Compound; Space group; Case; Method; Remark; Result; experiment
(101) Ba3Mg2 surface; #123; 4.2-Å-thick slab; HSE06 hybrid DFT; doubtful: it includes the strain energy of another functional's geometry; specific surface energy 0.5 J/m^2; -
(100) CoNi3 surface; #44; 3.7-Å-thick slab; r2SCAN meta-GGA; doubtful; "electronic density of states near the Fermi level (within about 0.2 eV) 0.913 states/eV per atom; spin polarization around the Fermi energy -68.19 %"; -
LaPd2Au; Pmma; -; SOGGA; doubtful: it includes the strain energy of another functional's geometry; enthalpy of formation -0.7 eV atom⁻¹; -
Fe4Pt3Pd2; C2/m; (100) surface, 8.0 Å film; r2SCAN+rVV10; -; magnetic moment 1.7 Bohr magnetons per atom; -
HfTiTaPd; #99; -; HISS; -; calculated band gap 0.0 eV; -
HfIrRhSn; #119; -; DFT (PBEsol); -; "c44 78.20 GPa; polycrystalline Poisson's ratio ν (Hill average) 0.337"; -
NiAu; -; (001) film, about 14 Å thick; HSE06 hybrid DFT; -; calculated band gap 0.0 eV; -
(110) ordered Hf0.5Zr1.5Au surface; #99; 9.2-Å-thick slab; DFT-LDA; doubtful: it includes the strain energy of another functional's geometry; specific surface energy 2.1 J/m^2; -
Hf3Mo2Pd; Cmmm; (010) surface, 20.6 Å film; LDA (VWN); doubtful: it includes the strain energy of another functional's geometry; specific surface energy 2.8 J/m^2; -
Hf2Pt2AlBi; #122; -; r2SCAN meta-GGA; -; atomic volume 21 Å³ per atom; -
MgTiIrPt; #119; -; DFT (PBEsol); -; enthalpy of formation -0.8 eV atom⁻¹; -
ordered K0.4Li0.6Br; #12; -; r2SCAN meta-GGA; -; harmonic average of the effective mass of holes over crystal directions 1.241 m₀; -
CaAg6Ga4; #187; -; DFT (PBEsol); -; electronic density of states near the Fermi level (within about 0.4 eV) 0.360 states/eV per atom; -
Fe3Co3Ni; #107; -; r2SCAN+rVV10; -; "electronic density of states near the Fermi level (within about 0.2 eV) 0.666 states/eV per atom; spin polarization around the Fermi energy -58.78 %; maximum local spin moment 2.913 Bohr magnetons"; -
(11-20) Cs2LiIrBr6 surface; #164; 14.9-Å-thick slab; DFT-LDA; -; E_vac − E_VBM 5.3 eV; -
Co2GaAl; Fm-3m; (110) surface, 10.0 Å film; DFT-LDA; -; work function 5.1 eV; -
vanadium trioxide (V2O3); #148; -; DFT (PBEsol); -; atomic volume 10 Å³ per atom; V2O3 (R-3c): volume = 9.88 Å³/atom (diffraction)
HfZrTiN3; #187; oxygen substitutional on nitrogen (next to 3 Hf, 2 N and 3 Ti), 1-in-24 replacement; r2SCAN meta-GGA; -; "a 3.094 angstrom; unit-cell edge length c 16.06 angstrom; average distance from the impurity site to the 8 nearest atoms 2.348 angstrom; change in average atomic volume 0.112 %"; -
(10-10) Ti6Al2O surface; #164; 9.9-Å-thick slab; DFT (PBEsol); -; specific surface energy 2.1 J/m^2; -
Cs2K2CdP2; #166; -; DFT (PBEsol); -; "harmonic average of the effective mass of holes over crystal directions 1.289 m₀; arithmetic mean of the Voigt and Reuss shear moduli 6.81 GPa; VRH-averaged elastic modulus E 17.88 GPa; c11 25.88 GPa; c12 9.29 GPa; c13 9.51 GPa"; -
SrTlO2Br; #11; -; HSE06 hybrid DFT; -; atomic volume 25 Å³ per atom; -
(001) MgRuO4 surface; #13; 12.6-Å-thick slab; BEEF-vdW; -; electronic density of states near the Fermi level (within about 0.2 eV) 0.662 states/eV per atom; -
Y2Ni2O7; #227; nitrogen substitutional on oxygen (next to 2 Ni), 1-in-28 replacement; r2SCAN meta-GGA; -; "a 9.820 angstrom; average distance from the impurity site to the 2 nearest atoms 1.841 angstrom; change in average atomic volume 0.402 %"; -
NaYCoWO6; #4; neutral yttrium vacancy, 40-atom supercell; DFT (PBEsol); -; calculated electronic gap between occupied and empty levels 0.000 eV; -